With r2SCAN+SOC, we obtain for Sn replacing Sb (Sn_Sb) in hexagonal Ca2Pd3Sb (space group P63/mmc) (sublattice concentration 1/6) (remark: doubtful: it includes the strain energy of another functional's geometry) a substitution energy E_sub of 0.4 eV.
Calculations on cubic HfGe(001) surface (space group Fm-3m) (21.5 Å thick layer) with optB88-vdW yield a work function Φ of 4.5 eV.
With DFT-r2SCAN, we obtain for FrPbF3 (space group R3c) a lattice constant a of 6.894 Å and a length of lattice vector c of 16.52 Å.
Calculations on Zr5In2Sn (space group I4/mcm) with DFT-PBEsol yield a density of states within about 0.4 eV of the Fermi energy of 1.138 states/eV per atom.
Calculations on triclinic Hg2Zn2SeTe3 (space group P1) with N12 yield a theoretical band-gap energy of 0.0 eV.
Calculations on the (10-10) surface of CaIr2RhAl4 (space group R-3m) (6.1 Å film) with DFT-HSE06 yield a theoretical band-gap energy of 0.0 eV.
With GAM, we obtain for monoclinic InSbSe (space group Pm) (remark: doubtful) an average high-frequency dielectric constant of 7.952 and a mean long-wavelength refractive index of 2.820.
With r2SCAN+D3(BJ), we obtain for LaCuO3 (space group Pbcm) an E_f of -2.3 eV/atom.
Calculations on monoclinic Tl2PdHgCl6 (space group C2/m) with DFT-HSE06 yield a theoretical band-gap energy of 3.0 eV.
Calculations on the (110) surface of Fe5Ir4 (space group I4/mmm) (11.0 Å film) with optPBE-vdW yield a density of states within about 0.2 eV of the Fermi energy of 1.346 states/eV per atom, a DOS spin polarization near E_F of -18.60 % and a maximum spin magnetic moment on a single atom of 2.762 Bohr magnetons.
With HSE12s+SOC, we obtain for monoclinic ZnBi2O4(010) surface (space group C2/m) (3.4 Å thick layer) an ionization potential of 6.8 eV.
With DFT-r2SCAN, we obtain for a slab cut parallel to the (10-10) plane of Sc2InN (≈14-Å-thick layer with the outermost In substituted by Tl, indices in the ordered crystal's lattice basis) a density of states within about 0.2 eV of the Fermi energy of 0.641 states/eV per atom.
Calculations on hexagonal TaReSi (space group P-62m) with DFT-r2SCAN yield an average volume per atom of 15 A^3/atom.
Calculations on the neutral Li interstitial (Li_i) in monoclinic Cu2Ti3O8 (space group C2/m) (26-atom supercell) with r2SCAN+D3(BJ) (remark: not the ground state) yield a total spin moment m_s of the cell of 3 Bohr magnetons and a maximum spin magnetic moment on a single atom of 0.548 Bohr magnetons.
Calculations on La2Ni3Pd3Au (space group Cm) with MACE-MPA-0 (machine-learned potential) (remark: doubtful: the cell and its end members may not have kept one structure) yield an enthalpy of mixing ΔH_mix from the Fmmm end members La2Ni3Pd4 and La2Ni3Au4 of -4.905 meV per atom.
Calculations on rhombohedral Ta7Cr6 (space group R-3m) with MACE-MPA-0 (machine-learned potential) yield an E_f of 0.0 eV/atom.
With DFT-HSE06, we obtain for rhombohedral Ba2LaRuO6 (space group R-3) (remark: not the ground state) a theoretical largest gap near E_F of 2.261 eV, a theoretical highest occupied to lowest unoccupied eigenvalue gap of 2.261 eV and a maximum spin magnetic moment on a single atom of 1.905 Bohr magnetons. In experiments on Ba2LaRuO6 (P-1), the ordered moment is 1.96 μB (powder, for Ru, neutron diffraction).
Calculations on Pt substituting for W in WB (space group C2/c) (1 in 14) with rev-vdW-DF2 (remark: doubtful: it includes the strain energy of another functional's geometry) yield a substitution energy E_sub of 1.9 eV.
Calculations on Zn replacing Pt (Zn_Pt) (site 2 of 3) in tetragonal CoPt5Ni4 (space group P4/mmm) (doped with 20% zinc) with PBEsol+DMFT yield a maximum long-time d-shell magnetic moment in the paramagnetic phase of 1.264 Bohr magnetons and a largest instantaneous d-electron local moment of 1.786 Bohr magnetons.
With EV93, we obtain for trigonal Ti3TaSn2(10-10) surface (space group P-3m1) (12.1 Å thick layer) a work function Φ of 3.7 eV.
Calculations on Ca3ZnN (space group Pm-3m) with DFT-PBEsol yield an average volume per atom of 22 A^3/atom.
Calculations on a two-dimensional (2D) nanosheet of Pt3Se4Te2 with DFT-HSE06 yield a theoretical largest gap near E_F of 1.628 eV and a theoretical highest occupied to lowest unoccupied eigenvalue gap of 1.628 eV.
With rVV10, we obtain for a two-dimensional (2D) nanosheet of monoclinic Zr2TiTe6 (space group C2/m) (2 ML) a work function Φ of 5.0 eV.
Calculations on Zn replacing Co (Zn_Co) (site 1 of 2) in orthorhombic Y5Co2Si (space group Fmmm) (sublattice concentration 1/8) with DFT-r2SCAN yield a density of states within about 0.4 eV of the Fermi energy of 0.920 states/eV per atom.
Calculations on tetragonal Hf2WSi2 (space group P4/mbm) with DFT-PBEsol yield a bulk modulus B of 192 GPa.
With r2SCAN+rVV10, we obtain for a sheet of PbCdSn2S4 (space group Pm) (1 layer) a directionally averaged hole effective mass (harmonic mean) of 0.350 m_e.
Calculations on HfNi11P (space group C2/m) with HSEsol yield a density of states within about 0.4 eV of the Fermi energy of 0.681 states/eV per atom.
Calculations on hexagonal iron germanide with WC yield a density of states within about 0.4 eV of the Fermi energy of 0.870 states/eV per atom, a DOS spin polarization near E_F of -56.62 % and a maximum spin magnetic moment on a single atom of 1.300 Bohr magnetons. Measurements on it find an ordered moment of 1.5 μB (B35-type hexagonal kagome (CoSn type), single crystal, for Fe, neutron scattering).
Calculations on trigonal Ca3Mg4Y2(10-10) surface (space group P-3m1) (9.5 Å thick layer) with DFT-HSE06 yield a work function Φ of 2.9 eV.
With PET-OMat-S (machine-learned potential), we obtain for monoclinic Ca2Mg2Ag5Au3In4 (space group Cm) an elastic-constant Debye temperature T_D of 149.5 K.
With SOGGA, we obtain for Ag replacing Ca (Ag_Ca) in cubic CaAuBi (space group F-43m) (sublattice concentration 1/8) a density of states within about 0.4 eV of the Fermi energy of 0.163 states/eV per atom.
Calculations on monoclinic Na2NiSnO4 (space group P2/m) with DFT-HSE06 yield a theoretical largest gap near E_F of 3.228 eV, a theoretical highest occupied to lowest unoccupied eigenvalue gap of 3.228 eV and a maximum spin magnetic moment on a single atom of 1.708 Bohr magnetons.